- K₂AcYSe₄ (potassium actinium yttrium selenide) (P2/m, #10): MACE-MPA-0 (machine-learned potential) VRH shear modulus G 19.38 GPa, VRH-averaged elastic modulus E 48.41 GPa, Poisson's ratio from the Hill-averaged bulk and shear moduli 0.249, isotropic aggregate V_P 3.580 km/s, polycrystalline shear wave velocity 2.070 km/s, elastic-constant Debye temperature T_D 214.2 K
- intermetallic Zr₄PdAg (Cmmm, #65), constrained to the Zr₄PdCu lattice: HSE06 calculated band gap E_g 0.0 eV
- Y2ZrN3 (P-3m1), at 16 GPa: LDA electronic DOS in a window of about ±0.2 eV centered on the Fermi energy 0.176 states/eV per atom
- L12 Pt₃Ti (Pm3̄m, #221), under 12 GPa: LDA cell volume per atom 14 Å3/atom; vs lab value: Pt3Ti (Pm-3m) at ambient pressure: volume = 14.80 Å³/atom (diffraction)
- TaMoSi₂ (tantalum molybdenum silicide) (Pmm2, #25): WC electronic DOS in a window of about ±0.2 eV centered on the Fermi energy 0.547 states/eV per atom, Fermi-surface average of v_F 4.764 10⁵ m/s
- ScZn2Sb (I4/mmm): r²SCAN ρλ figure of merit for basal-plane transport 11.58 10⁻¹⁶ Ω m², ρλ figure of merit for c-axis transport 9.347 10⁻¹⁶ Ω m²
- VRuAgAu (Pmmm): PET-OMat-S (machine-learned potential) cell volume per atom 16 Å3/atom
- intermetallic Sr₄ZnTl (P4/mmm, #123): r2SCAN+SOC E_form -0.3 eV per atom